DFT results

T′-La2CuO4, ε = +3.6% along [110], all other strain components zero / DFT-PBEsol / mean distance to the nearest neighbour 2.224 Å / shortest distance from La to its first shell of neighbours 2.379 Å / longest distance from La to its first shell of neighbours 2.379 Å
Sn3GeS8, sheet / DFT-PBE / electron affinity 5.8 eV
α-AlF3, keeping the GaF3 lattice / DFT-PBEsol / mean electron effective mass 0.53 electron masses
fcc W / PET-OMat-S (machine-learned potential) / volume 16 Å³ per atom [expt.: W (Im-3m): volume 15.85 Å³/atom (diffraction)]
S1 Se1 Ti1, freestanding sheet / WC (remark: doubtful) / electron affinity 5.8 eV
cadmium zinc tin oxide (CdZnSn2O6) in No. 146, +1.5% (10-10) biaxial strain / PBE0@PBE / calculated smallest direct gap 3.760 eV
manganese zinc tin carbide (Mn6ZnSnC2) in No. 123, uniaxial strain ε = +3.6% along [100] / DFT-PBEsol / net magnetic moment 0.9 μB per atom [expt.: unstrained MnSn0.166667Zn0.166667C0.333333 (alloy, Pm-3m): saturation moment per atom 0.192 μB (1.8 K, isothermal magnetization M(H))]
AgPtCu2Al8 in C222 / MACE-MPA-0 (machine-learned potential) / shear modulus (Hill average) 32.93 GPa / Young's modulus (Hill average) 90.11 GPa
cubic spinel CuRh2O4, external pressure of 3 GPa / MACE-MPA-0 (machine-learned potential) / volume 11 Å³ per atom [expt.: CuRh2O4 (I41/amd) at ambient pressure: volume 10.76 Å³/atom (295 K, diffraction)]
ThTe2 in Pnma / DFT-r2SCAN / volume 32 Å³ per atom
hexagonal Pt2Si, uniaxial strain ε = +2.4% along [0001] / DFT-r2SCAN / mean transverse strain -0.838 %
Ag1 Al1 O1 Se1 in No. 25, external pressure of 1 GPa / PBE+D3(BJ) / longest distance from Ag to its first shell of neighbours 2.893 Å / change in volume -4.169 %
ordered Sn1.5Si0.5C in No. 156 / rVV10 (remark: doubtful) / density of states within about 0.2 eV of the Fermi level 0.280 states/eV per atom
Mo1 Nb1 Si4 Ti1 V1 in No. 25, -1.2% (010) biaxial strain / DFT-PBEsol / volume 14 Å³ per atom
ordered HgS0.8Se0.2 in No. 8 / PET-OMat-S (machine-learned potential) / bulk modulus 47 GPa
Tl in P63/mmc, at 3 GPa / DFT-PBE / resistivity times mean free path, ρλ (in the basal plane) 11.85 10⁻¹⁶ Ω m² / resistivity times mean free path, ρλ (along c) 8.237 10⁻¹⁶ Ω m²
yttrium indium nitride (YIn2N3) in No. 71 / WC (remark: doubtful: the gap is so narrow that the bands may be inverted) / hole mass (harmonic mean over directions) 0.450 m_e
C2 Si1 Ti1 in No. 156, uniaxial strain ε = +0.5% along [0001] / DFT-PBEsol / lowest optical phonon at the zone centre (negative if imaginary) 198.5 cm⁻¹
NaMgP in P63mc / PBE+D3(BJ) (remark: doubtful: it includes the strain energy of another functional's geometry) / formation energy -0.5 eV per atom
Br2 Ca2 Cu1 O2, freestanding sheet, isotropic in-plane strain of +0.8% / PET-OMAD-S (machine-learned potential) / energy relative to the unstrained cell 1.456 meV/atom / mean in-plane stress, positive in tension 1.369 N/m
YScGa4N6 in Cm, -0.8% biaxial strain in the (100) plane / DFT-PBEsol (remark: doubtful) / hole mass (harmonic mean over directions) 2.562 m_e
titanium chromium nitride (TiCrN2) in No. 123 / optB86b-vdW / net magnetic moment 0.6 μB per atom
B1 In4 P5 in No. 8, +1% (001) biaxial strain / PBE+D3(BJ) / calculated band gap 0.4 eV
B2 AuZn, -3.6% (001) biaxial strain / DFT (LDA) / density of states within about 0.2 eV of the Fermi level 0.232 states/eV per atom / mean Fermi velocity 15.18 10⁵ m/s / mean in-plane stress, positive in tension -0.565 GPa
MnS2 in Fd-3m / PBE+rVV10L / net magnetic moment 1.0 μB per atom
As1 Fe2 La1 N1 in No. 63, -1% (100) biaxial strain / DFT (LDA) / density of states within about 0.2 eV of the Fermi level 0.580 states/eV per atom
Ga4TeSe2S in P3m1 / DFT-HSE06 / calculated band gap 1.4 eV
In2Ga3NAs4 in R3m / DFT (LDA) / volume 22 Å³ per atom
C1 Si1 in No. 156 / DFT-PBEsol / density of states within about 0.2 eV of the Fermi level 0.314 states/eV per atom
calcium titanium vanadium oxide (Ca2TiVO6) in No. 123 / DFT-PBE / spin polarisation near the Fermi level 44.87 %
Ga1 Si1 in No. 225 / SCAN (remark: doubtful: it includes the strain energy of another functional's geometry) / formation energy 0.4 eV per atom
intermetallic Li2InPb in No. 225 / PET-OMat-S (machine-learned potential) / volume 21 Å³ per atom